Q: What does DFT (PBEsol) give for MgBeZn2S4 in I-42m?
A: The heat of formation is -1.03 eV per atom.

Q: What does DFT (r2SCAN) give for SrMg₂Ti₂O₇ in P1, no. 1 (Cm order with 67% unlike pairs)?
A: The E − E(Imm2 ordering) is 124.1 meV/atom.

Q: What does DFT (PBEsol) give for AgSc4AlSe8 in P-42m?
A: The heat of formation is -1.12 eV per atom.

Q: What does r2SCAN+D3(BJ) give for C₁₀H₁₀O₄Te₂ in P1̄, no. 2?
A: The CBM effective mass is 1.25 m0.

Measurements on CdCN2 (R-3m) find a volume of 13.10 Å³/atom (diffraction).
Task: estimate the PET-OMat-S (machine-learned potential) result for cadmium cyanamide in P6₃/mmc, no. 194.
Answer: mean atomic volume 13.7 Å^3/atom

Task: estimate the LAK result for WNb2S6 in P-6m2 (at 2 GPa).
Answer: electronic density of states near the Fermi level (within about 0.2 eV) 0.561 states/eV per atom

Q: What does PET-OMat-S (machine-learned potential) give for YNi₂Ga in P6₃/mmc, no. 194?
A: The mean atomic volume is 16.4 Å^3/atom.

Q: What does hybrid DFT (HSE06) give for LaY5Sc2O12 in P1 (at 6 GPa)?
A: The strong-absorption onset (α = 10 μm⁻¹) is 6.534 eV, the reflectivity R(λ = 589 nm) is 10.24 %, the real part of the complex refractive index at 589 nm is 1.941, the optical extinction coefficient at a wavelength of 589 nm is 0.000, the real part of the complex refractive index at 193 nm is 2.593 and the optical extinction coefficient at a wavelength of 193 nm is 0.064.